Computed values

Within DFT-r2SCAN, ScIrO3 in Pnma is found to have a volume of 10.5 Å³/atom. IrZn7Ge8As12P4 in P1 was studied in HSEsol, where its volume equals 21.4 Å³/atom. MnPd2 in I4/mmm was studied in DFT-r2SCAN, where its volume equals 14.8 Å³/atom. Within r2SCAN+D4, alpha-TiNBr in Pmmn is found to have a volume of 18.4 Å³/atom. In the lab, TiNBr (Pmmn) shows a volume of 18.26 Å³/atom (diffraction). Within DFT-HSE06, BaAgP in P6_3/mmc is found to have a volume of 26.2 Å³/atom. In the lab, it shows a volume of 25.76 Å³/atom (diffraction). Within DFT-r2SCAN, SrTm2S4 in Pnma is found to have a volume of 23.8 Å³/atom. Within r2SCAN+rVV10, Ca2Pt2Zn in Immm is found to have a volume of 20.6 Å³/atom. Within DFT-r2SCAN, RbTiNbO5 in Pnma is found to have a volume of 14.6 Å³/atom. Ag2BeSnS4 in I-42m was studied in DFT-r2SCAN, where its volume equals 21.1 Å³/atom. Within DFT-r2SCAN, Pb15Zr16VO48 in P1 is found to have a volume of 14.5 Å³/atom. Within r2SCAN+rVV10, MnP-type ZrTe is found to have a volume of 24.5 Å³/atom. When ZrTe (Pnma) is measured, the volume is 24.20 Å³/atom (293 K, diffraction). AgTe2 in Pa-3 was studied in r2SCAN+rVV10, where its volume equals 28.1 Å³/atom. ZrCr2Al20 in Fd-3m was studied in DFT-r2SCAN, where its volume equals 15.7 Å³/atom. Ni7SnO16 in P-3m1 was studied in r2SCAN+U+rVV10, where its volume equals 10.1 Å³/atom. Within HSE06+D3, CuPtSbS2 in P3m1 is found to have a volume of 19.3 Å³/atom. KPrSe2 in R-3m was studied in r2SCAN+rVV10, where its volume equals 31.0 Å³/atom.